How well do first-principles methods describe MoAs2O7 (P21/c)?

Volume. Calculations give 14.59 Å³/atom with r²SCAN, 13.92 Å³/atom with r2SCAN+U+rVV10 and 14.09 Å³/atom with r2SCAN+D4. Experiment gives 14.08 Å³/atom (293 K, diffraction).